Calculations on Ba2CaO6Se [No. 225] with HSE06+BSE yield a binding energy of the first direct exciton of 0.985 eV and a 589 nm refractive index with excitonic contributions included of 2.008.

Calculations on monoclinic AlNbO4 with HSE06+BSE yield a binding energy of the first direct exciton of 1.091 eV, a lowest bright exciton energy of 4.435 eV and a 589 nm refractive index with excitonic contributions included of 2.084.

With HSE06+BSE, we obtain for Cl2CuK [No. 166] (+2% (0001) biaxial strain) a binding energy of the first direct exciton of 2.675 eV and a lowest bright exciton energy of 3.724 eV.

With HSE06+BSE, we obtain for Br6CsHgIn [No. 149] (lattice parameters set to CsHgInCl6 values) a binding energy of the first direct exciton of 0.943 eV, a lowest bright exciton energy of 2.740 eV and a 589 nm refractive index with excitonic contributions included of 2.112.

Calculations on Br2Cl4Cs2Hf [No. 12] (+3% (100) biaxial strain) with HSE06+BSE yield a binding energy of the first direct exciton of 1.763 eV, a lowest bright exciton energy of 3.620 eV and a 589 nm refractive index with excitonic contributions included of 1.916.

With HSE06+BSE, we obtain for C2Sr [No. 12] (lattice parameters set to CaC2 values) a binding energy of the first direct exciton of 0.648 eV and a 589 nm refractive index with excitonic contributions included of 2.095.

Calculations on HfSe2 [No. 122] with HSE06+BSE yield a binding energy of the first direct exciton of 0.560 eV and a lowest bright exciton energy of 2.410 eV.

Calculations on hexagonal La2O3 [P-3m1] (+1.8% shear strain between [1-100] and [0001]) with HSE06+BSE (remark: doubtful) yield a binding energy of the first direct exciton of 0.491 eV and a 589 nm refractive index with excitonic contributions included of 2.204. In the lab, unstrained La2O3 (P-3m1) shows a refractive index of 2.03 (at 589 nm, only one index listed).

With G0W0+BSE, we obtain for O6SrTeZr [No. 149] a binding energy of the first direct exciton of 0.935 eV and a 589 nm refractive index with excitonic contributions included of 1.897.

Calculations on HfO4Si [No. 119] with HSE06+BSE yield a binding energy of the first direct exciton of 0.728 eV and a 589 nm refractive index with excitonic contributions included of 1.952.

Calculations on S2SeSi2 [No. 9] with HSE06+BSE yield a binding energy of the first direct exciton of 0.408 eV and a lowest bright exciton energy of 2.478 eV.

With HSE06+BSE, we obtain for CuKNa2O2 [No. 139] a binding energy of the first direct exciton of 1.855 eV and a lowest bright exciton energy of 2.815 eV.

With HSE06+BSE, we obtain for Ga3O7V [No. 160] a binding energy of the first direct exciton of 1.633 eV, a lowest bright exciton energy of 3.767 eV and a 589 nm refractive index with excitonic contributions included of 2.051.

With HSE06+BSE, we obtain for Mg5CdO6 [P2/m] (on the lattice of Mg5ZnO6) a binding energy of the first direct exciton of 0.551 eV and a 589 nm refractive index with excitonic contributions included of 1.821.

With HSE06+BSE, we obtain for palmierite-type O8Sr3V2 a binding energy of the first direct exciton of 1.926 eV, a lowest bright exciton energy of 3.608 eV and a 589 nm refractive index with excitonic contributions included of 2.022.

With HSE06+BSE, we obtain for BGa2N5Sc2 [No. 44] (lattice parameters set to Ga2Al2BN5 values) a binding energy of the first direct exciton of 0.284 eV and a 589 nm refractive index with excitonic contributions included of 2.524.

Calculations on InLuO8W2 [No. 164] with HSE06+BSE (remark: doubtful) yield a binding energy of the first direct exciton of 1.518 eV, a lowest bright exciton energy of 3.834 eV and a 589 nm refractive index with excitonic contributions included of 1.991.

Calculations on M'-O4TaY (-1% (010) biaxial strain) with HSE06+BSE yield a binding energy of the first direct exciton of 1.114 eV, a lowest bright exciton energy of 5.479 eV and a 589 nm refractive index with excitonic contributions included of 2.187.

Calculations on BaGeF6 [R-3m] with HSE06+BSE yield a binding energy of the first direct exciton of 2.265 eV, a lowest bright exciton energy of 7.076 eV and a 589 nm refractive index with excitonic contributions included of 1.562.

With HSE06+BSE, we obtain for ScGe2NbO8 [I-4m2] (on the lattice of YGe2NbO8) a binding energy of the first direct exciton of 0.778 eV, a lowest bright exciton energy of 3.978 eV and a 589 nm refractive index with excitonic contributions included of 2.294.

With HSE06+BSE, we obtain for BiF6Rb3 [No. 146] a binding energy of the first direct exciton of 2.081 eV, a lowest bright exciton energy of 4.198 eV and a 589 nm refractive index with excitonic contributions included of 1.620.

With HSE06+BSE, we obtain for Al3O7P [No. 160] a binding energy of the first direct exciton of 0.813 eV and a 589 nm refractive index with excitonic contributions included of 1.690.

Calculations on double perovskite AlO6Sr2Ta (+2% (110) biaxial strain) with HSE06+BSE yield a binding energy of the first direct exciton of 0.635 eV and a 589 nm refractive index with excitonic contributions included of 2.121.

With HSE06+BSE, we obtain for NaBiTi2O6 [Pmm2] a binding energy of the first direct exciton of 0.833 eV, a lowest bright exciton energy of 4.460 eV and a 589 nm refractive index with excitonic contributions included of 2.349. In the lab, NaBiTi2O6 (alloy, R3c) shows a refractive index of 2.321 (film, transmission fringes).